ordered Mg0.2Cd0.4Hg0.4Te (Imm2), (010)-oriented surface, film thickness 4.6 Å by DFT-PBEsol => surface formation energy 0.21 J m⁻²
PdAg8 (I4/mmm) by N12 => average DOS within approximately ±0.4 eV of the Fermi level 0.257 states/eV per atom
D03 Cu3Al by LDA (VWN) => average DOS within approximately ±0.4 eV of the Fermi level 0.267 states/eV per atom
Sc2ZrAlC (P4/mmm) by DFT (r2SCAN) => average DOS within approximately ±0.4 eV of the Fermi level 0.390 states/eV per atom, G_Hill 95.68 GPa, polycrystalline Young's modulus (Hill) 226.0 GPa, stiffness matrix element C11 251.8 GPa, stiffness matrix element C12 41.82 GPa, stiffness matrix element C13 45.84 GPa
MnP4 (Cc), ruthenium-on-manganese substitution (site 2 of 2), on 1 of 8 sublattice sites by r²SCAN+rVV10 => substitution energy E_sub -0.35 eV
URh2Ge2 (P4/nmm), (100)-oriented surface, film thickness 6.2 Å by rVV10 (remark: not the ground state) => average DOS within approximately ±0.2 eV of the Fermi level 1.279 states/eV per atom, electron spin polarization in an energy window around E_F 47.55 %
Ti3Cu4Ge2 (P-62m), (10-10)-oriented surface, film thickness 21.2 Å by DFT (r2SCAN) => average DOS within approximately ±0.2 eV of the Fermi level 0.517 states/eV per atom
Co3NiGe8 (C2), neutral germanium self-interstitial, pure-element reservoirs, 36-atom supercell by SOGGA (remark: doubtful: it includes the strain energy of another functional's geometry) => defect formation enthalpy ΔH_f 2.21 eV
AlN (P42/mnm), (110) surface, 9.4 Å film by AM05 (remark: doubtful: it includes the strain energy of another functional's geometry) => surface formation energy 2.69 J m⁻²
Pt3Sn (P63/mmc), (0001)-oriented surface, film thickness 9.2 Å by MS-PBEl (remark: doubtful: it includes the strain energy of another functional's geometry) => surface formation energy 1.19 J m⁻²
ordered NbSe0.75S1.25 (Cm) by optB88-vdW (remark: doubtful: it includes the strain energy of another functional's geometry) => enthalpy of formation -1.08 eV atom⁻¹
A-type Gd2O3, (0001)-oriented surface, film thickness 5.8 Å by DFT-PBEsol => ionization potential 5.86 eV
ordered MoVS1.5Te2.5 (P3m1), neutral antisite tellurium on the sulfur sublattice (site 3 of 3), pure-element reservoirs, 36-atom supercell by SOGGA (remark: doubtful: it includes the strain energy of another functional's geometry) => defect formation enthalpy ΔH_f 0.40 eV
In2HfSiO7 (Cm), (010)-oriented surface, film thickness 4.4 Å by hybrid DFT (HSE06) => nearest-neighbor distance averaged over all atoms 1.833 Å, film thickness measured between the outermost atomic centers 3.416 Å, minimum interatomic distance 1.617 Å
In2SeS (P1) by RPA@r²SCAN => alloy formation enthalpy from the C2/m parent compounds InSe and InS 6.829 meV/atom
Cs2RbScF6 (Fm-3m), (110)-oriented surface, film thickness 6.6 Å by hybrid DFT (HSE06) => nearest-neighbor distance averaged over all atoms 2.268 Å, film thickness measured between the outermost atomic centers 5.216 Å, minimum interatomic distance 1.973 Å
BaRh2In5 (Immm), (010)-oriented surface, film thickness 19.5 Å by DFT (LDA) => work function 3.61 eV
PdAu2In (I-4m2), (100)-oriented surface, film thickness 10.3 Å by hybrid DFT (HSE06) => work function 4.57 eV
TiSnTaSe6 (P3m1), As substituting for Se (site 6 of 6), 1 in 24 by PET-MAD-S 1.6 (machine-learned potential) (remark: doubtful: it includes the strain energy of another functional's geometry) => substitution energy E_sub 1.08 eV
HfTiP (P31m), neutral titanium vacancy defect, 27 atoms per supercell by rev-vdW-DF2 => average DOS within approximately ±0.4 eV of the Fermi level 0.597 states/eV per atom
CaNiO3 (R-3c), (11-20)-oriented surface, film thickness 8.0 Å by BEEF-vdW => average DOS within approximately ±0.2 eV of the Fermi level 0.803 states/eV per atom
Ru11Rh3 (P3m1) by hybrid DFT (HSE06) => stiffness matrix element C33 684.4 GPa, stiffness matrix element C44 148.7 GPa, Poisson's ratio (Hill) 0.277
Cu4Sn3Pb5 (P-43m) by PBEsol+D3 (remark: doubtful: it includes the strain energy of another functional's geometry) => enthalpy of formation 0.14 eV atom⁻¹
Pb2CdS3 (Cmcm), (001)-oriented surface, film thickness 11.7 Å by DFT (r2SCAN) => ionization potential 4.69 eV
AlB2-type ZrB2 by r²SCAN+SOC => atomic volume 10.3 Å^3/atom [measured: volume 10.18 Å³/atom (diffraction)]
Mn2FeB2 (P4/mbm), (101) surface, 7.7 Å film by DFT (r2SCAN) => net magnetization 1.45 Bohr magnetons per atom
Rb2KTlI4 (P2/m) by SOGGA => calculated largest spacing between adjacent energy levels near the Fermi level 3.370 eV, calculated electronic gap between occupied and empty levels 3.370 eV
ordered Tl2In1.5Ga0.5C3 (Pm) by DFT (r2SCAN) => enthalpy of formation 1.17 eV atom⁻¹
Hf6ZnSn2, (10-10)-oriented slab, thickness t ≈ 13 Å (ordered-cell indices) by hybrid DFT (HSE06) => work function 4.05 eV
Mn2Co3Pt4Ni3 (P2/m), iridium-on-platinum substitution (site 3 of 3), on 1 of 16 sublattice sites by DFT-PBEsol => average DOS within approximately ±0.4 eV of the Fermi level 1.367 states/eV per atom, electron spin polarization in an energy window around E_F -6.41 %, net spin magnetic moment per cell 54.36 μ_B, largest single-site spin moment (m_max) 3.160 μ_B
Ir5Rh3 (P4/mmm) by hybrid DFT (HSE06) => average DOS within approximately ±0.4 eV of the Fermi level 0.797 states/eV per atom
KAuH3 (I4/mmm), strontium-on-potassium substitution, on 1 of 8 sublattice sites by DFT (r2SCAN) => unit-cell parameter a 5.773 Å, cell length c 8.360 Å, average distance from the impurity site to the 12 nearest atoms 2.794 Å, relative change in mean atomic volume -2.753 %